Computed values

With DFT-PBE, we obtain for Ni9Al3C [P4/mmm] (+2.4% biaxial strain in the (001) plane) a lattice parameter a of 3.797 Å, a lattice constant c of 10.22 Å, a density ρ of 7.000 g/cm^3, a nearest-neighbor distance averaged over all atoms of 2.243 Å, a shortest Ni–X distance (X in the first shell) of 1.832 Å and a first-shell Ni bond distance (max.) of 2.685 Å. With MACE-MPA-0 (machine-learned potential), we obtain for Al<sub>2</sub>LaO<sub>6</sub>Y [R32] (+1.2% uniaxial strain along [0001]) an elastic strain energy of 1.585 meV atom⁻¹ and an axial stress under uniaxial loading (tensile positive) of 3.881 GPa. Calculations on CNTi<sub>2</sub> [P4/mmm] (+3% biaxial strain in the (001) plane) with PW91 (remark: doubtful: it includes the strain energy of another functional's geometry) yield an elastic strain energy of 11.05 meV atom⁻¹. With optB88-vdW, we obtain for C<sub>2</sub>HfTa [P4/mmm] a mean atomic volume of 11.8 Å³ per atom. Calculations on AlIn<sub>3</sub>Sb<sub>4</sub> [Cm] (+3% biaxial strain in the (010) plane, other dimensions held) with DFT-PBEsol yield an elastic strain energy of 17.92 meV atom⁻¹ and an average of the two in-plane principal stresses (tension taken as positive) of 2.755 GPa. With DFT-r2SCAN, we obtain for As<sub>2</sub>Ga<sub>4</sub>NP [R3m] a formation energy of -0.28 eV atom⁻¹. Calculations on Co<sub>2</sub>Ni<sub>3</sub>Pd [P3m1] with PET-OMat-S (machine-learned potential) yield an elastic stiffness c44 of 75.41 GPa, a Hill-averaged Poisson ratio of 0.293, a longitudinal wave velocity of the polycrystalline aggregate of 5.674 km s⁻¹, a transverse acoustic velocity v<sub>T</sub> in polycrystalline form of 3.071 km s⁻¹ and a Debye temperature (elastic) of 449.6 K. With DFT-PBE, we obtain for GeS<sub>4</sub>Si [I-4] a mean atomic volume of 24.3 Å³ per atom. Calculations on Mg<sub>2</sub>Sr Laves phase with MACE-MPA-0 (machine-learned potential) yield a formation energy of -0.10 eV atom⁻¹. In experiments on it, the formation enthalpy is -21.4 kJ/mol. Calculations on CuLaOS [P4/nmm] with HSE06+D3(BJ) yield a calculated energy gap of 2.87 eV. Experimentally, CuLaOS (P4/nmm) has a band gap of 3.1 eV. Calculations on MoN<sub>2</sub>Ti [P4/mmm] with DFT-r2SCAN (remark: without LO-TO splitting) yield an ω<sub>max</sub>(Γ) of 514 cm^-1. With PET-MAD-S 1.6 (machine-learned potential), we obtain for Al2PAs [R3m] (+4.5% biaxial strain in the (0001) plane) an elastic strain energy of 42.04 meV atom⁻¹ and an average of the two in-plane principal stresses (tension taken as positive) of 6.534 GPa. Calculations on MgO<sub>4</sub>Zn<sub>3</sub> [Cm] (-4.5% biaxial strain in the (100) plane) with DFT-r2SCAN yield a m<sub>h</sub>* (harmonic average over directions) of 0.845 m₀. With DFT-PBE, we obtain for SnGe7 [Pmm2] a lowest zone-center optical phonon frequency (negative if imaginary) of 56.15 cm^-1. Calculations on Au<sub>3</sub>S<sub>3</sub>Sb [R3c] with PET-OMat-S+D3(BJ) (machine-learned potential) yield a mean atomic volume of 21.4 Å³ per atom. With DFT-PBE, we obtain for ScInN2 [R-3m] (+1.5% uniaxial strain along [0001]) a m<sub>h</sub>* (harmonic average over directions) of 0.428 m₀, an elastic strain energy of 2.640 meV atom⁻¹ and an axial stress under uniaxial loading (tensile positive) of 4.789 GPa.